DFT results

When CS₂ [Pbcn, #60] (at 6 GPa) is calculated with M05, the theoretical band gap is 3.44 eV.
When IrGe2 [C2/m] is calculated with r2SCAN meta-GGA, the volume is 16.4 Å³/atom.
We ran WC on ScNbO₄ [C2/c, #15] and found that its theoretical smallest direct gap is 3.440 eV. As measured, ScNbO4 (monoclinic wolframite-type, P2/c) has a band gap of 4.8 eV (powder, UV-vis diffuse reflectance).
When Cu2ZnTiS2Se2 [Fmm2] is calculated with DFT (PBEsol), the volume is 19.8 Å³/atom.
When MgZn₅ [P6̄2m, #189] (on the lattice of AuZn5) is calculated with DFT (PBEsol), the density of states within about 0.2 eV of the Fermi level is 0.245 states/eV per atom.
When La₄Sc₃InO₁₂ [P1̄, #2] is calculated with DFT (PBEsol), the volume is 13.3 Å³/atom.
When PbRuO₃ [P2₁/m, #11] is calculated with DFT (PBEsol), the formation energy is -1.03 eV/atom.
We ran DFT (PBEsol) on K2Pb2AsP [R3m] and found that its theoretical band gap is 0.45 eV.